Computed values

Formula, Space group, Case, Method, Remark, Result, lab value
AuIr₂, Fd3̄m, -, r²SCAN-L, -, DOS within ~0.2 eV of E_F 1.336 states/eV per atom; degree of spin polarisation around E_F -46.27 %; maximum spin magnetic moment on a single atom 0.570 Bohr magnetons, -
InMgNiRh, Pmmm, -, MACE-MPA-0 (machine-learned potential), doubtful: the cell and its end members may not have kept one structure, formation energy referenced to the P4/mmm phases of RhNiMg₂ and RhNiIn₂ -66.66 meV/atom, -
bismuth selenide, P2₁/m, (100) plane strained biaxially by -3%, PBEsol, -, V/N 29.5 Å^3/atom, unstrained Bi2Se3 (R-3m): volume = 28.38 Å³/atom (diffraction)
double perovskite Ba₂LiO₆I, -, -, HSE06+BSE, -, binding energy E_b of the lowest-energy direct exciton 1.115 eV; n at 589 nm including e–h interaction 1.954, -
CdMgSSe, P3m1, at 1.5 GPa, WC, -, direction-averaged hole mass m_h (harmonic mean) 0.491 m0, -
MoZr₃, Cmmm, -, r²SCAN+D3(BJ)-ATM, -, DOS within ~0.2 eV of E_F 1.159 states/eV per atom, -
TiSn3S6Te2, P3m1, -, r²SCAN+D3(BJ), -, heat of formation -0.66 eV/atom, -
Ag₂Cs₂SeTe, P6̄m2, -, AM05, -, heat of formation -0.67 eV/atom, -
ZrSc₂O, P6₃/mmc, -, SevenNet-0 (machine-learned potential), doubtful: it relaxed to a cell whose proportions differ from the given one's by over 8%; without LO-TO splitting, highest-frequency Γ mode without LO–TO splitting 291 cm^-1, -
Al2RuCu, Fm-3m, -, vdW-DF2, -, DOS within ~0.2 eV of E_F 0.444 states/eV per atom; Fermi-surface average of v_F 6.460 10⁵ m/s, -
MnPtTe₄, P2/m, -, rVV10, not the ground state; without LO-TO splitting, highest-frequency Γ mode without LO–TO splitting 207 cm^-1, -
VMoHfN₃, Imm2, -, PET-OMat-S (machine-learned potential), -, minimum optical phonon frequency ω_min at the Γ point (imaginary modes negative) -200.8 cm^-1, -
W₂TaNbSi₂, Fmm2, in the unit cell of HfTaW₂Si₂, PET-OMat-S (machine-learned potential), -, minimum optical phonon frequency ω_min at the Γ point (imaginary modes negative) 99.32 cm^-1, -
Al₂C, P6₃/mmc, -, r2SCAN, -, length of lattice vector a 3.122 Å; lattice constant c 9.330 Å; crystallographic density D_x 2.783 g/cc; mean nearest-neighbor separation 2.072 Å, -
W₃Nb, P4/mmm, -, PBEsol, -, V/N 16.0 Å^3/atom, -
ilmenite-type zinc metasilicate, R3̄, at 10 GPa, rigid-ion Morse (force field), -, V/N 8.7 Å^3/atom, ZnSiO3 (C2/c) at ambient pressure: volume = 11.05 Å³/atom (diffraction)